DFT results

Experimentally, unstrained WO3 (P4/ncc) has a volume of 13.74 Å³/atom (diffraction). With DFT (PBEsol), we obtain for α-tungsten trioxide [P4/ncc, tetragonal] (+3% strain applied along the [110] axis) a V/N of 14 Å³/atom.
Calculations on TiRh2Al3 [P4/mmm, tetragonal] with DFT (PBEsol) yield an enthalpy of formation of -0.9 eV/atom.
With DFT (PBEsol), we obtain for CaCu4In [F-43m, cubic] (-0.75% strain applied along the [001] axis) a lowest optical phonon frequency at Γ (imaginary shown as negative) of 106.9 cm^-1.
Calculations on aluminum niobate (AlNbO4) [P2/c, monoclinic] (-1% equibiaxial strain in (100)) with GW (G0W0@PBEsol) yield a calculated bandgap of 5.0 eV.